Q: What does r²SCAN+D3(BJ) give for KLaTi2O6 in C2/m?
A: The relative permittivity εr (electronic contribution, averaged over directions) is 3.489 and the static refractive index n(0) averaged over directions is 1.868.

Q: What does PBEsol give for PbCdSSe in P63mc?
A: The relative permittivity εr (electronic contribution, averaged over directions) is 7.581 and the static refractive index n(0) averaged over directions is 2.753.

Task: estimate the HLE16 result for Sr2Ge (distrontium germanide) in Fm-3m (remark: doubtful).
Answer: relative permittivity εr (electronic contribution, averaged over directions) 8.694 and static refractive index n(0) averaged over directions 2.949

Q: What does PBEsol give for SrSnO3 (strontium stannate) in Cmcm?
A: The relative permittivity εr (electronic contribution, averaged over directions) is 4.372 and the static refractive index n(0) averaged over directions is 2.091.

Task: estimate the GAM result for Tl3NbO4 in Imm2.
Answer: relative permittivity εr (electronic contribution, averaged over directions) 4.908 and static refractive index n(0) averaged over directions 2.215

Task: estimate the HLE16 result for Sr2AlVO6 in Fm-3m (remark: doubtful).
Answer: relative permittivity εr (electronic contribution, averaged over directions) 5.876 and static refractive index n(0) averaged over directions 2.424

Task: estimate the r²SCAN+D3(BJ)-ATM result for Na2Ag2Cl3Br in P4/mmm.
Answer: relative permittivity εr (electronic contribution, averaged over directions) 3.589 and static refractive index n(0) averaged over directions 1.894

Task: estimate the r²SCAN result for SrPb3Se4 in Cmmm (remark: doubtful).
Answer: relative permittivity εr (electronic contribution, averaged over directions) 11.57 and static refractive index n(0) averaged over directions 3.401

Q: What does PBEsol give for Sr4PbTeSe4 in I4/m?
A: The relative permittivity εr (electronic contribution, averaged over directions) is 7.585, the static refractive index n(0) averaged over directions is 2.754 and the optical anisotropy Δn (ne − no) is 0.545.

Task: estimate the AM05 result for BaMgB2O5 in C2.
Answer: relative permittivity εr (electronic contribution, averaged over directions) 2.829 and static refractive index n(0) averaged over directions 1.682

Task: estimate the PBEsol result for MgZnSi2P4 in I-4 (remark: doubtful).
Answer: relative permittivity εr (electronic contribution, averaged over directions) 9.909 and static refractive index n(0) averaged over directions 3.148

Q: What does EV93 give for LiYS2 in I-42d?
A: The relative permittivity εr (electronic contribution, averaged over directions) is 3.964, the static refractive index n(0) averaged over directions is 1.991 and the optical anisotropy Δn (ne − no) is 0.056.

Q: What does AK13 give for NaScO2 in I-42d?
A: The relative permittivity εr (electronic contribution, averaged over directions) is 2.808, the static refractive index n(0) averaged over directions is 1.676 and the optical anisotropy Δn (ne − no) is 0.057.

Task: estimate the r²SCAN+D3(BJ) result for Ba2HgO2Cl2 in C2/m.
Answer: relative permittivity εr (electronic contribution, averaged over directions) 3.372 and static refractive index n(0) averaged over directions 1.836

Q: What does r²SCAN+D3(BJ) give for Cs3NbSe3Te in R3m?
A: The relative permittivity εr (electronic contribution, averaged over directions) is 4.155, the static refractive index n(0) averaged over directions is 2.038 and the optical anisotropy Δn (ne − no) is 0.020.

As measured, KTaO3 (Pm-3m) has an electronic permittivity of 4.3 (single crystal, infrared reflectivity) and a refractive index of 2.24 (cubic perovskite, single crystal, paraelectric phase).
Task: estimate the LDA result for cubic KTO.
Answer: relative permittivity εr (electronic contribution, averaged over directions) 5.524, static refractive index n(0) averaged over directions 2.350 and optical anisotropy Δn (ne − no) 0.000

Q: What does PBEsol give for GaBiS3 in P21/m (remark: doubtful)?
A: The relative permittivity εr (electronic contribution, averaged over directions) is 10.50 and the static refractive index n(0) averaged over directions is 3.240.

Task: estimate the PBEsol result for BaSrZnTeO6 in Cm.
Answer: relative permittivity εr (electronic contribution, averaged over directions) 4.716 and static refractive index n(0) averaged over directions 2.172

Task: estimate the r²SCAN result for KTlS2 in I4/mcm.
Answer: relative permittivity εr (electronic contribution, averaged over directions) 5.482 and static refractive index n(0) averaged over directions 2.341

Q: What does r²SCAN give for MgCdZn2Te3S in Cm (remark: doubtful)?
A: The relative permittivity εr (electronic contribution, averaged over directions) is 6.621 and the static refractive index n(0) averaged over directions is 2.573.

Task: estimate the r²SCAN result for NaLi2TaSSe3 in Cm.
Answer: relative permittivity εr (electronic contribution, averaged over directions) 2.853 and static refractive index n(0) averaged over directions 1.689

In the lab, GaPO4 (P3121) shows an electronic permittivity of 2.57 (optical). In the lab, GaPO4 (cristobalite type) shows a refractive index of 1.56 (at 589 nm).
Q: What does r²SCAN+D3(BJ)-ATM give for GaPO4 (gallium orthophosphate) in C2221?
A: The relative permittivity εr (electronic contribution, averaged over directions) is 2.501 and the static refractive index n(0) averaged over directions is 1.581.

Q: What does N12 give for MgV2O6 (magnesium metavanadate) in C2/m?
A: The relative permittivity εr (electronic contribution, averaged over directions) is 4.121 and the static refractive index n(0) averaged over directions is 2.030.

Measurements on ZrO2 (P42/nmc) find an electronic permittivity of 4.9 (tetragonal, average over directions). Measurements on ZrO2 (phase not stated) find a size of the birefringence of 0.07. Measurements on ZrO2 (tetragonal, P42/nmc) find a refractive index of 2.05 (film, visible region, approximate).
Task: estimate the AK13 result for t-zirconium dioxide.
Answer: relative permittivity εr (electronic contribution, averaged over directions) 5.141, static refractive index n(0) averaged over directions 2.268 and optical anisotropy Δn (ne − no) -0.143

Q: What does PBEsol give for K2NaVO8 in I-42m (remark: doubtful)?
A: The relative permittivity εr (electronic contribution, averaged over directions) is 3.034 and the static refractive index n(0) averaged over directions is 1.742.

Q: What does r²SCAN give for SrCuTeF in P4/nmm?
A: The relative permittivity εr (electronic contribution, averaged over directions) is 6.031 and the static refractive index n(0) averaged over directions is 2.456.

Task: estimate the PBEsol result for Sr2GeO4 (strontium orthogermanate) in P21/m (at 4 GPa).
Answer: relative permittivity εr (electronic contribution, averaged over directions) 3.428 and static refractive index n(0) averaged over directions 1.851

Task: estimate the N12 result for YScIn2N4 in C2/m.
Answer: relative permittivity εr (electronic contribution, averaged over directions) 9.305 and static refractive index n(0) averaged over directions 3.050

Task: estimate the SG4 result for ordered Cd0.25Zn0.75WO4 in P2.
Answer: relative permittivity εr (electronic contribution, averaged over directions) 5.192 and static refractive index n(0) averaged over directions 2.279

Task: estimate the r²SCAN result for Sr2Al2Si2PN5 in P1.
Answer: relative permittivity εr (electronic contribution, averaged over directions) 5.319 and static refractive index n(0) averaged over directions 2.306

Q: What does r²SCAN+D3(BJ)-ATM give for CsNaSeF6 in P312?
A: The relative permittivity εr (electronic contribution, averaged over directions) is 2.081, the static refractive index n(0) averaged over directions is 1.443 and the optical anisotropy Δn (ne − no) is -0.004.

Q: What does PBEsol give for SrSc2S4 in I422 (on the lattice of SrAl2S4) (remark: doubtful)?
A: The relative permittivity εr (electronic contribution, averaged over directions) is 6.362 and the static refractive index n(0) averaged over directions is 2.522.